| compound | symmetry | case | method | remark | result | experimental value |
|---|---|---|---|---|---|---|
| (0 0 1)-oriented CsAuSe₃ surface | C2/c | 10.6 Å film | HSE06 hybrid DFT | - | calculated smallest direct gap 2.532 eV | - |
| (112̄0)-oriented GaAlPAs surface | P3m1 | 7.8 Å film | GW (G₀W₀@r2SCAN) | - | calculated smallest direct gap 2.981 eV | - |
| HgPb₂Br₄ | C2/m | - | HSEsol | - | calculated smallest direct gap 2.007 eV | - |
| AgCl | R3m | - | rev-vdW-DF2 | - | calculated smallest direct gap 1.002 eV | AgCl (phase not stated): smallest direct gap = 5.46 eV (4.2 K, exciton peak plus binding energy, optical absorption) |
| (1 0 1)-oriented Rb₂PdBr₄Cl₂ surface | I4/mmm | 5.9 Å film | HSE06 hybrid DFT | - | calculated smallest direct gap 2.185 eV | - |
| (112̄0)-oriented In₄GaAsSb₄ surface | R3m | 4.5 Å film | HSE06 hybrid DFT | - | calculated smallest direct gap 1.930 eV | - |
| GeSi2 | I41/amd | (100) surface, 7.8 Å film, hydrogen-capped | HSE12s | - | calculated smallest direct gap 1.848 eV | - |
| HfSnPtS₆ | P312 | freestanding sheet, 4 layers | HSE06 hybrid DFT | doubtful: the cell may not be fully relaxed | calculated smallest direct gap 2.386 eV | - |
| Cs₅CuAs₂ | R3̄m | - | HSE06 hybrid DFT | - | calculated smallest direct gap 1.893 eV; hole effective mass (harmonic mean over directions) 0.862 mₑ | - |
| Cs2Ga2As2O | - | (110) film, about 8 Å thick (on the ordered crystal's own axes) | HISS | - | calculated smallest direct gap 2.347 eV | - |
| (1 0 0)-oriented Cs₂RbI₃ surface | Immm | 5.3 Å film | HSE12s | - | calculated smallest direct gap 4.601 eV | - |
| LaPdAs | P63/mmc | (11-20) surface, 8.7 Å film | HSE06 hybrid DFT | - | calculated smallest direct gap 0.787 eV | - |
| GeP | R-3m | sheet, 2 layers | rVV10 | - | calculated smallest direct gap 1.126 eV | bulk GeP (C2/m): band gap = 0.9 eV |
| (0 0 1)-oriented CoPSe surface | Pbca | 11.1 Å film | HLE16 | - | calculated smallest direct gap 0.556 eV | - |
| Cu₂ZnI₄ | I4̄2m | - | sX-LDA | - | calculated smallest direct gap 3.147 eV | Cu2ZnI4 (I-42m): band gap = 3.1 eV (film, optical absorption) |
| Cd4HgSeTe4 | Cm | (010) surface, 9.1 Å film | HISS | - | calculated smallest direct gap 2.250 eV | - |
| (1 0 0)-oriented Ba₂SrS₃ surface | Immm | 11.0 Å film | HSE06 hybrid DFT | - | calculated smallest direct gap 2.697 eV | - |
| WMoSe₂Te₂ | Cm | freestanding sheet, 1 layer | evGW0@PBEsol | - | calculated smallest direct gap 1.999 eV | - |
| ZrSn₂Se₆ | R3̄ | freestanding sheet, 3 layers | r2SCAN meta-GGA | - | calculated smallest direct gap 0.725 eV | - |
| (112̄0)-oriented K₃Cl₂I surface | P3̄m1 | 4.6 Å film | HLE16 | - | calculated smallest direct gap 4.925 eV | - |
| (112̄0)-oriented MgCdSSe surface | P3m1 | 4.2 Å film | r2SCAN meta-GGA | - | calculated smallest direct gap 3.191 eV | - |
| (1 0 0)-oriented CdZn₂Te₃ surface | Cmc2₁ | 19.7 Å film | GAM | - | calculated smallest direct gap 1.482 eV | - |
| (112̄0)-oriented B₃P₂As surface | P3m1 | 6.5 Å film | HSE06 hybrid DFT | - | calculated smallest direct gap 1.542 eV | - |
| (0 1 0)-oriented AuSnInSe₃ surface | Cmcm | 13.9 Å film | GAM | - | calculated smallest direct gap 1.150 eV | - |
| (0 1 0)-oriented Pb₃TeO₄I₂ surface | Amm2 | 5.7 Å film | HSE06 hybrid DFT | - | calculated smallest direct gap 3.022 eV | - |
| Sn2Ge3Te5 | Cm | - | DFT (PBEsol) | - | calculated smallest direct gap 0.294 eV | - |
| HgTl2SnI4 | C2/m | (010) surface, 11.6 Å film | HSE12s | - | calculated smallest direct gap 2.338 eV | - |
| Cd2Zn3S2Te3 | R3m | (11-20) surface, 8.4 Å film | HISS | - | calculated smallest direct gap 2.725 eV | - |
| CdIn4P4Se | R3m | - | HSE06 hybrid DFT | - | calculated smallest direct gap 1.239 eV | - |
| (1 1 0)-oriented CdSn₄Te₅ surface | I4 | 20.9 Å film | HSE12s | - | calculated smallest direct gap 0.749 eV | - |
| Pb₂CdSe₃ | P3̄m1 | - | r2SCAN+rVV10+SOC | - | calculated smallest direct gap 0.507 eV | - |
| HfSiO4 | I41/amd | (110) surface, 4.6 Å film | PBE0@PBE | - | calculated smallest direct gap 6.554 eV | - |